Computed values

DD-r2SCANH run on anatase TiO2 in I41/amd finished: difference between the lowest direct and fundamental band gaps (E_dir − Eg) in DD-r2SCANH = 0.35 eV
r2SCAN run on Ca2Pt3Al9 in Cmcm finished: r2SCAN plasma frequency = 3.13 eV, r2SCAN resistivity of a square wire of width 8 nm at 300 K = 43.0 micro-ohm cm, phonon-limited electrical resistivity at 77 K from the Ziman formula = 2.24 micro-ohm cm, Drude relaxation time at 300 K (r2SCAN) = 25.4 fs, r2SCAN phonon-limited TCR at 300 K = 0.395 % per K, resistivity ratio of the least conductive to the most conductive direction at the r2SCAN level = 3.25
rev-vdW-DF2 run on Ga₂Sm₂Te in R3̄m (remark: 4f moments left out) finished: magnetization M = 0.0 Bohr magnetons per atom
rev-vdW-DF2 run on Br₂SSc₂ in P3m1 finished: V/N = 24 Å³/atom
r2SCAN run on Fe₇Pt₆ in R3̄m finished: B0 = 211 GPa
r2SCAN+rVV10 run on Li3VO4 in Pmn21 finished: G-modulus = 36 GPa, Young's modulus of elasticity = 93 GPa
r2SCAN run on La3Ga3Al2SnO14 in P321 finished: V/N = 13 Å³/atom
r2SCAN run on CaSc2O4 in Fd-3m finished: magnetization M = 0.0 Bohr magnetons per atom
r2SCAN run on Ni₂Sc₃Si₃(010) in Cmcm, without spin polarization finished: E_vac − EF = 3.3 eV
HSE06+D3 run on β-InSe finished: calculated lowest direct bandgap = 1.20 eV, crystal density = 5.69 g/cm³, decomposition energy ΔEd (compound minus competing phases) = 9 meV/atom; vs measured: band gap 1.34 eV (as the energy of the lowest free exciton, at 17 K, by optical absorption, on a single crystal), density 5.55 g/cm³ (hexagonal)
r2SCAN run on MnNi₂ in I4₁/amd finished: V/N = 12 Å³/atom
r2SCAN run on rock-salt ZrN in Fm-3m finished: E_form = -1.9 eV atom⁻¹; vs measured: formation enthalpy -87 kcal/mol (298 K)
HSE06 run on NaNbS₆ in Cc finished: calculated electronic band gap = 2.5 eV
r2SCAN run on Al₂InP₃(010) in Cmc2₁ finished: surface energy σ = 0.8 J/m2
r2SCAN run on As₄Os in C2/m finished: E_form = -0.1 eV atom⁻¹
HSE06 run on BaO₁₂Sr₃Ti₄ in P4/mmm finished: magnetization M = 0.0 Bohr magnetons per atom